DFT results

According to LAK, epsilon-TiH2 (remark: doubtful) has an average v_F of 2.496 10⁵ m/s.
According to WC, L12 ScAl3 (remark: doubtful) has an average v_F of 7.231 10⁵ m/s.
According to DFT-PBE, TiSe in P-6m2 has an average v_F of 2.285 10⁵ m/s.
At the DFT-PBE level, TiCoCu2 in P4mm shows an average v_F of 2.709 10⁵ m/s.
At the optB88-vdW level, Hf2CuAl in Fm-3m shows an average v_F of 2.905 10⁵ m/s.
According to DFT-PBEsol, RhAl3 in P-6m2 (remark: doubtful) has an average v_F of 5.534 10⁵ m/s.
According to DFT-PBEsol, B2 PdCu in Pm-3m (+1% uniaxial strain along [110]) has an average v_F of 3.668 10⁵ m/s, a directionally averaged bare plasma frequency of 6.029 eV, a ρ_0λ averaged over transport directions of 8.371 10⁻¹⁶ Ω m², an E(ε) − E(0) of 0.549 meV atom⁻¹ and an applied uniaxial stress (σ > 0 for tension) of 1.327 GPa.
According to RPBE, cubic ReO3 in Pm-3m (-2.25% uniaxial strain along [110]) has an average v_F of 8.204 10⁵ m/s, a directionally averaged bare plasma frequency of 5.574 eV, a ρ_0λ averaged over transport directions of 13.28 10⁻¹⁶ Ω m², an E(ε) − E(0) of 5.002 meV atom⁻¹ and an applied uniaxial stress (σ > 0 for tension) of -4.938 GPa. As measured, ReO3 (Pm-3m) has a plasma energy of 5.5 eV (by Drude analysis of optical data, on a bulk sample).
According to DFT-r2SCAN, L12 PdCu3 in Pm-3m (+1.6% biaxial strain in (001), no Poisson relaxation) (remark: doubtful) has an average v_F of 7.260 10⁵ m/s.
According to DFT-PBE, LiPt in P-6m2 has an average v_F of 8.696 10⁵ m/s, a directionally averaged bare plasma frequency of 6.880 eV, a ħω_p,ab of 8.050 eV, a Drude plasma energy ħω_p along the c axis of 3.523 eV, a ρ_0λ averaged over transport directions of 9.634 10⁻¹⁶ Ω m² and an ab-plane ρ × λ of 7.232 10⁻¹⁶ Ω m².
According to DFT (LDA), RuIr in P-6m2 (remark: doubtful) has an average v_F of 5.719 10⁵ m/s.
At the DFT-PBE level, hcp Pb (remark: doubtful) shows an average v_F of 10.67 10⁵ m/s.